DFT results

We ran DFT-r2SCAN on Sc2Pd2Pb (P4/mbm) and found that its density is 8.70 g/cm³, its cohesive energy is 4.62 eV/atom and its states at Fermi level is 0.54 per eV per atom.
When Na2PtP (Cmcm) is calculated with DFT-r2SCAN, the net magnetic moment is 0.00 μB per atom.
When lead nickelate (PbNiO3) (Pnma) is calculated with PBE+U, the lead of the best altermagnetic order over the best other is 8.1 meV per magnetic atom, the mean altermagnetic splitting is 0.021 eV and the largest altermagnetic splitting is 0.12 eV.
We ran the RPA on formation and cohesion (on PBEsol's orbitals) on E-phase TiNiSi (remark: from hcp Ti) and found that its formation energy by the RPA is -0.79 eV per atom.
We ran r2SCAN+U on NaCuMnO4 (Imma) and found that its formation energy is -1.47 eV per atom.
We ran r2SCAN+rVV10 on BaNi2GaGe (Pnma) and found that its net magnetic moment is 0.00 μB per atom.
We ran r2SCAN+rVV10 on Lu2HgTe4 (P-3m1) and found that its shear modulus is 10 GPa and its Young's modulus is 28 GPa.
When Tb2Se2S (Immm) is calculated with r2SCAN+rVV10, the formation energy is -2.24 eV per atom.
When Co5F12 (P2/m) is calculated with r2SCAN+U, the calculated least direct gap is 1.70 eV.
When perovskite YTiO3 is calculated with r2SCAN+rVV10, the density is 5.38 g/cm³ and the cohesive energy is 7.16 eV/atom.
We ran DFT-r2SCAN on cobalt cyanamide (CoCN2) (P63/mmc) and found that its volume is 10.2 Å³ per atom. Measurements on CoCN2 (P63/mmc) find a volume of 10.49 Å³/atom (293 K, diffraction).
When RbGaSnTe4 (P4/nbm) is calculated with r2SCAN+rVV10, the formation energy is -0.56 eV per atom.